First-principles data

gallium(III) antimonide, after r2SCAN+rVV10 structural relaxation / G0W0 from r²SCAN / calculated Eg^dir: 0.92 eV [experimental value: band gap = 0.7 eV (zincblende, 300 K)]
Cu3Mg(OH)6Cl2 (P-3m1, #164) / GGA-PBE / calculated Eg^dir: 0.87 eV
cubanite (CuFe2S3) (Pnma) / HSEsol / calculated Eg^dir: 1.96 eV
sphalerite (zinc(II) sulfide) / GGA-PBE / calculated Eg^dir: 2.02 eV [experimental value: band gap = 3.7 eV (zincblende, 300 K)]
tetragonal strontium molybdate(VI), geometry: r2SCAN / HSE06 with spin-orbit coupling / calculated Eg^dir: 5.24 eV
Tl2SnS3 (C2/m, #12), after r2SCAN+rVV10 structural relaxation / LAK / calculated Eg^dir: 1.47 eV [experimental value: band gap = 1.44 eV (monoclinic)]
cubic perovskite rubidium manganese trifluoride / r²SCANh / calculated Eg^dir: 5.06 eV
diberyllium carbide (Fm-3m, #225) / HSE06 / calculated Eg^dir: 5.17 eV
type-a potassium copper trifluoride / HSEsol / calculated Eg^dir: 4.37 eV
olivine-type cadmium orthogermanate (Pnma, #62), geometry: r2SCAN / CAM-B3LYP / calculated Eg^dir: 5.84 eV
BaFeSi4O10 (P4/ncc) / rVV10 / calculated Eg^dir: 1.32 eV
cubic disodium tungstate / HSE06 / calculated Eg^dir: 6.68 eV